Within PET-OMat-S (machine-learned potential), RhCo3Zn4 (P4/mmm) (remark: without LO-TO splitting) is found to have a highest zone-center phonon frequency of 265 cm-1.
Within DFT (r2SCAN), ZrAgPdAu (Pmmm) is found to have a volume of 18.0 Å³/atom.
Within DFT-PBEsol, Ag4LiI5 (R-3m) is found to have a mean electron effective mass of 0.31 m_e.
Within DFT (r2SCAN), KLuO2 (No. 194) ([1-100], [11-20] shear strain component = +2.25%) is found to have an energy relative to the unstrained cell of 1.909 meV/atom and a shear stress of 1.788 GPa.
Within DFT (r2SCAN), SrPdCu2 (No. 166) (constrained to the SrAgCu2 lattice) (remark: doubtful) is found to have a density of states within about 0.2 eV of the Fermi level of 0.373 states/eV per atom.
Within EAM (force field), Au2CuAl3 (No. 164) (remark: without LO-TO splitting) is found to have a highest zone-center phonon frequency of 229 cm-1.
Zr3PtPd2Al3 (No. 189) was studied in DFT-PBEsol, where its lowest optical phonon at the zone centre (negative if imaginary) equals 107.3 cm⁻¹, its resistivity from phonons at 300 K (in the basal plane) equals 158.0 μΩ cm, its resistivity from phonons at 300 K (along c) equals 56.13 μΩ cm, its electron-phonon coupling constant λ equals 1.147 and its electrons' mean free path at 300 K equals 2.571 nm.
Within DFT (r2SCAN), YNbO4 (No. 13) (pressure: 7.5 GPa) (remark: without LO-TO splitting) is found to have a highest zone-center phonon frequency of 823 cm-1. In experiments on YNbO4 (M fergusonite (monoclinic), C2/c) at ambient pressure, the highest zone-centre phonon is 832 cm⁻¹ (Raman-active modes only, Raman spectroscopy).
Within r²SCAN+rVV10, VNiGa (No. 107) (constrained to the VRuGa lattice) is found to have a density of states within about 0.2 eV of the Fermi level of 0.981 states/eV per atom, a mean Fermi velocity of 2.754 10⁵ m/s, a Drude plasma energy (mean over directions) of 4.101 eV, a Drude plasma energy (in the basal plane) of 4.112 eV, a Drude plasma energy (along c) of 4.077 eV and a resistivity times mean free path, ρλ (mean over directions) of 9.199 10⁻¹⁶ Ω m².
Within r²SCAN+rVV10, Bi2ScInO (No. 123) is found to have a density of states within about 0.2 eV of the Fermi level of 0.435 states/eV per atom.
Ti4C3 (No. 12) (constrained to the V4C3 lattice) was studied in rVV10, where its density of states within about 0.2 eV of the Fermi level equals 0.318 states/eV per atom.
Nb4MoSi (No. 65) was studied in DFT (r2SCAN), where its density of states within about 0.4 eV of the Fermi level equals 0.705 states/eV per atom, its highest zone-centre vibration of the computed cell equals 318.1 cm⁻¹ and its energy of mixing from Nb5Si and Mo5Si in the Cmmm structure equals -9.982 meV/atom.
K2TlI3 (No. 71) was studied in DFT (r2SCAN), where its lattice constant a equals 5.004 Å, its lattice constant b equals 7.073 Å, its lattice constant c equals 15.05 Å, its density equals 4.135 g/cm³, its mean distance to the nearest neighbour equals 3.536 Å and its mean distance from K to its 6 nearest neighbours equals 3.540 Å.
GaAlBAs3 (No. 44) was studied in PET-MAD-S 1.6 (machine-learned potential) (remark: without LO-TO splitting), where its highest zone-center phonon frequency equals 585 cm-1.
BaCuNiGa (No. 160) was studied in MACE-MPA-0 (machine-learned potential), where its formation energy equals -0.22 eV/atom.
RbK4CuO2Te (No. 123) (constrained to the RbK4CuO2Se lattice) was studied in DD-r²SCANH, where its theoretical smallest direct gap equals 3.960 eV.
Ba2ScTaO6 (I4/m) (on the lattice of Sr2ScTaO6) was studied in DFT-PBEsol, where its theoretical smallest direct gap equals 3.164 eV. Experimentally, unstrained Ba2ScTaO6 (Fm-3m) has a band gap of 4.66 eV (powder, diffuse reflectance).
La4Ni4As2SbP (No. 44) was studied in DFT-PBEsol, where its volume equals 20.3 Å³/atom.
Within optB88-vdW, PtSe6Br2 (No. 2) is found to have a volume of 27.3 Å³/atom.
Within DFT-PBEsol, PbBe3TeSSe2 (No. 8) is found to have a shear modulus (Hill average) of 23.30 GPa, a Young's modulus (Hill average) of 61.83 GPa, a Poisson's ratio (Hill average) of 0.327, a longitudinal speed of sound in a polycrystal of 4.082 km/s and a transverse speed of sound in a polycrystal of 2.071 km/s.
Within rVV10, InGaS3 (No. 36) (+1.5% (010) biaxial strain, out-of-plane dimension fixed) (remark: without LO-TO splitting) is found to have a highest zone-center phonon frequency of 348 cm-1.
SrGeSeO6 (No. 149) was studied in SevenNet-l3i5 (machine-learned potential), where its shear modulus (Hill average) equals 49.52 GPa, its Young's modulus (Hill average) equals 128.0 GPa, its elastic constant C11 equals 225.1 GPa, its elastic constant C12 equals 95.07 GPa, its elastic constant C13 equals 48.83 GPa and its elastic constant C33 equals 134.9 GPa.
Within r²SCAN+rVV10, Hf2AuAg3 (No. 99) is found to have a formation energy of -0.16 eV/atom.
SrTi2Ir3 (No. 123) was studied in vdW-DF (remark: doubtful: it includes the strain energy of another functional's geometry), where its formation energy equals -0.72 eV/atom.
Within GAM, La2P (No. 141) is found to have a density of states within about 0.2 eV of the Fermi level of 1.753 states/eV per atom, a shear modulus (Hill average) of 21.88 GPa, a Young's modulus (Hill average) of 54.63 GPa, an elastic constant C11 of 97.28 GPa, an elastic constant C12 of 13.59 GPa and an elastic constant C13 of 16.79 GPa.
Within WC, CdHg2STe2 (No. 156) is found to have a theoretical band gap of 0.00 eV.
C16 Zr2Ni (I4/mcm) was studied in hybrid DFT (HSE06), where its lowest optical phonon at the zone centre (negative if imaginary) equals 123.0 cm⁻¹.
CaPd2Pt2Ag (No. 44) was studied in DFT (r2SCAN), where its formation energy equals -0.50 eV/atom.
V3GaO8 (Cm) was studied in hybrid DFT (HSE06), where its largest spin moment on one atom equals 0.792 μB.
InGaZnO4 (No. 160) (+0.75% [1-100] uniaxial strain) was studied in DFT (LDA), where its energy relative to the unstrained cell equals 0.315 meV/atom and its uniaxial stress, positive in tension equals 1.170 GPa.
ordered Mg0.75Zn0.25O (No. 221) ((001) biaxial strain, ε = +2%) was studied in rigid-ion Morse (force field), where its energy relative to the unstrained cell equals 7.032 meV/atom and its mean in-plane stress, positive in tension equals 5.677 GPa.
Nb2ZnGa5 (No. 65) (constrained to the Hf2ZnGa5 lattice) was studied in PET-MAD-S 1.6 (machine-learned potential) (remark: without LO-TO splitting), where its highest zone-center phonon frequency equals 234 cm-1.